- barium hexaferrite (BaFe$_{12}$O$_{19}$): BLYP volume per atom 11 Å³ per atom [experiment: volume = 10.55 Å³/atom (diffraction)]
- t-Se: r2SCAN volume per atom 29 Å³ per atom [experiment: volume = 27.10 Å³/atom (diffraction)]
- H$_3$PO$_4$ (P2$_1$/c, monoclinic): LDA heat of formation -1.8 eV per atom [experiment: formation enthalpy = -1279 kJ/mol (monoclinic)]
- Mn$_2$O$_3$ (Pbca, orthorhombic): rev-vdW-DF2 heat of formation -1.8 eV per atom [experiment: formation enthalpy = -958 kJ/mol (orthorhombic)]
- wurtzite BeO, at the r²SCAN equilibrium geometry: an optimally tuned hybrid calculated E$_{gap}$ 11.4 eV [experiment: band gap = 10.59 eV (ground-state structure, not zinc-blende; at Γ)]
- KY(TeO$_3$)$_2$ (Pnma, orthorhombic): r2SCAN0 volume per atom 17 Å³ per atom [experiment: volume = 17.39 Å³/atom (298 K, diffraction)]
- pyrite-type RuS2 (Pa-3): PBE heat of formation -0.6 eV per atom [experiment: formation enthalpy = -0.681 eV/atom (single crystal)]
- GdPdBi (F-43m): r2SCAN+D4 volume per atom 25 Å³ per atom